First-principles data

At the SevenNet-0 (machine-learned potential) level, Li8WO6 (No. 148) shows a V/N of 9 Å3/atom.

At the DFT (PBE) level, cubic potassium hexachlorotellurate shows a calculated min. direct gap of 2.710 eV.

According to r2SCAN meta-GGA, FeCo3 (No. 187) has a net magnetic moment μ of 2.0 μB per atom.

At the DFT (PBE) level, FeBC (P63mc) (-0.5% biaxial strain in the (11-20) plane) shows a V/N of 8 Å3/atom.

At the DFT (PBE) level, potassium aluminum molybdate (No. 164) (remark: doubtful) shows an effective mass of electrons of 3.72 m₀.

At the PW91 level, TaNbV2O10 (No. 6) shows a hole effective mass m_h* harmonically averaged over directions of 2.474 m₀.

According to DFT (PBEsol), TlH2F (No. 123) has a ΔH_f of -0.3 eV per atom.

At the SevenNet-l3i5 (machine-learned potential) level, manganese antimonide (No. 194) (started as Pnma) shows a relative total energy (P63/mmc phase taken as zero) of 0.00 meV per atom.

At the DFT (PBE) level, TaV3O8 (No. 65) (+1.6% biaxial strain in the (100) plane) (remark: doubtful: the average over energy may be far from the value at the Fermi level itself, and can even change the other way) shows a D(E) averaged from about 0.4 eV below to about 0.4 eV above E_F of 0.446 states/eV per atom and a spin polarization near the Fermi level of 98.87 %.

At the ADP (force field) level, ZrNb3 (No. 65) (+2.4% biaxial strain in the (001) plane) (remark: doubtful: it relaxed to a cell whose proportions differ from the given one's by over 8%) shows an elastic strain energy of 13.88 meV per atom and an average in-plane stress (tensile positive) of 4.852 GPa.

At the DFT (PBE) level, PZT 50/50 (No. 38) (remark: doubtful: it includes the strain energy of another functional's geometry) shows a ΔH_f of -2.4 eV per atom.

At the r2SCAN meta-GGA level, Hf2ZrTiSi4 (Pm) (+3% biaxial strain in the (001) plane) shows a maximum distance from Ti to its first-shell neighbors of 2.846 Å and a lattice strain Δd/d_0 of the (001) planes of -2.310 %.

According to PET-MAD-S 1.6 (machine-learned potential), Mg14SnSb (Amm2) (+1.2% biaxial strain in the (001) plane) has a V/N of 23 Å3/atom.

According to DFT (PBE), CaTaO3 (No. 221) has a D(E) averaged from about 0.2 eV below to about 0.2 eV above E_F of 0.242 states/eV per atom, a G_Hill of 58.27 GPa, an aggregate Young's modulus Y (VRH) of 158.6 GPa, an elastic modulus C11 of 396.9 GPa, an elastic modulus C12 of 85.65 GPa and an elastic modulus C44 of 25.84 GPa.

At the DFT (PBE) level, B2 cobalt aluminide (No. 221) shows a cell parameter a of 2.851 Å, a mass density of 6.155 g/cm³, an average nearest-neighbour interatomic distance of 2.469 Å, a shortest center-to-vertex distance in the Al coordination polyhedron of 2.469 Å and a maximum distance from Al to its first-shell neighbors of 2.469 Å. As measured, it has a = 2.86 Å and a density of 6.14 g/cm³ (B2, from lattice parameters).

At the MACE-MPA-0+D3(BJ) (machine-learned potential) level, Al2NP (No. 160) (+1.12% shear strain between [0001] and [1-100]) shows a frequency of the lowest Γ-point optical mode (negative values denote imaginary frequencies) of 154.3 cm^-1.

At the DFT (PBEsol) level, HfPtSi (No. 62) shows a V/N of 16 Å3/atom. In experiments on it, the volume is 15.91 Å³/atom (diffraction).

According to RPBE, Sn2GeSiO8 (No. 5) (+1.5% uniaxial strain along [100]) has a calculated min. direct gap of 2.419 eV.

According to DFT (PBE), a freestanding sheet of stannous oxide (remark: doubtful) has an effective mass of electrons of 0.96 m₀.

At the DFT (PBE) level, KLaHf2O6 (No. 225) shows a ΔH_f of -3.1 eV per atom.

According to non-SCC DFTB (tight binding), orthorhombic tridymite (SiO2) (C2221) (+1.6% uniaxial strain along [100]) has a frequency of the lowest Γ-point optical mode (negative values denote imaginary frequencies) of 52.39 cm^-1.

At the DFT (PBEsol) level, Ir4Mn3Al (Im-3m) shows a compression modulus of 253 GPa.

At the DFT-LDA level, Sc3C2F (No. 164) (P-3m1 order with 17% unlike pairs) (remark: doubtful: it includes the strain energy of another functional's geometry) shows a ΔH_f of -1.1 eV per atom.

According to r2SCAN meta-GGA, CsLuTi2O6 (Amm2) has a ΔH_f of -3.1 eV per atom.